r²SCAN+rVV10 run on ZnSnSe3 [C2221] finished: mass density = 5.25 g/cc, energy relative to competing phases = 41 meV per atom, cohesive energy = 3.21 eV atom⁻¹
r2SCAN run on Hf3NH3 [R3m] finished: bulk modulus B = 183 GPa
r2SCAN run on (311) normal spinel Mg2SnO4 surface finished: specific surface energy = 1.79 J/m^2
Boltzmann equation in the hybrid HSE06 run on rutile GeO2 [P42/mnm], temperature: 300 finished: HSE06 lattice thermal conductivity κ_lat at room temperature, averaged over x, y and z = 46.5 W m-1 K-1, lowest principal lattice thermal conductivity (LTC) at room temperature from an HSE06 phonon BTE calculation = 38.29 W m-1 K-1, ratio of maximum to minimum directional lattice thermal conductivity at room temperature from the Boltzmann transport equation with HSE06 = 1.64, average phonon linewidth-to-frequency ratio at room temperature from the Boltzmann transport equation with HSE06 = 0.89 %, relative weight of the Wigner coherence term in κ_lat at room temperature (BTE with the HSE06 hybrid functional) = 0.55 %; vs lab value: GeO2 (P42/mnm): thermal conductivity = 52.9 W/(m K) (film, 1100 nm, along c, 300 K, time-domain thermoreflectance)
r2SCAN run on BaPdF6 [R-3m] finished: mass density = 5.13 g/cc, energy relative to competing phases = -194 meV per atom, cohesive energy = 4.04 eV atom⁻¹
r2SCAN run on (111) Os2TiAl surface [No. 123] finished: E_vac − E_F = 4.92 eV
r2SCAN run on PtI2 [No. 229] finished: mass density = 6.55 g/cc, energy relative to competing phases = 99 meV per atom, cohesive energy = 2.84 eV atom⁻¹; vs lab value: PtI2 (P21/c): density = 7.65 g/cm³; PtI2 (phase not stated): cohesive energy = 2.87 eV per atom (heats of formation)
r²SCAN+U run on BaNd2MnO5 [No. 140] finished: average volume per atom = 15.1 Å3/atom
PBEsol run on ScHfAu4 [No. 12] finished: formation energy from the elements = -0.76 eV atom⁻¹
r²SCAN+rVV10 run on SnTa2O6 [C2/c] finished: mass density = 8.30 g/cc, energy relative to competing phases = -34 meV per atom, cohesive energy = 6.89 eV atom⁻¹
r²SCAN+rVV10 run on (40-3) YC surface [No. 12] finished: E_vac − E_F = 3.22 eV
r²SCANh run on MgGa(CN2)2(OH) [No. 9] finished: calculated band-gap energy = 3.67 eV